DFT results

compound	space group	system	expt.	method	calculated energy gap [eV]
Sr2ScNbO6	P21/c	(010) surface, 11.4 Å film	-	HSE03	4.23
SrBaO<sub>4</sub>	Pmmm	-	-	mBEEF	2.60
AlCuNi(010) surface	Cmcm	17.6 Å thin film	-	DFT-HSE06	0.00
Sn<sub>2</sub>AuCo<sub>3</sub>(10-10) surface	P-3m1	14.9 Å thin film	-	DFT-HSE06	0.00
HfGe<sub>2</sub>(0001) surface	P6<sub>2</sub>22	7.0 Å thin film	bulk HfGe2 (Cmcm): band gap = 0 eV (a metal, no gap)	HSEsol	0.00
SrMgGe	Pnma	(001) surface, 16.9 Å film	-	DFT-r2SCAN	0.17
Ag2Cu	Fmmm	-	-	DFT-PBEsol	0.00
LiCl	F-43m	(110) surface, 15.4 Å film	bulk LiCl (Fm-3m): band gap = 9.4 eV	LAK	6.56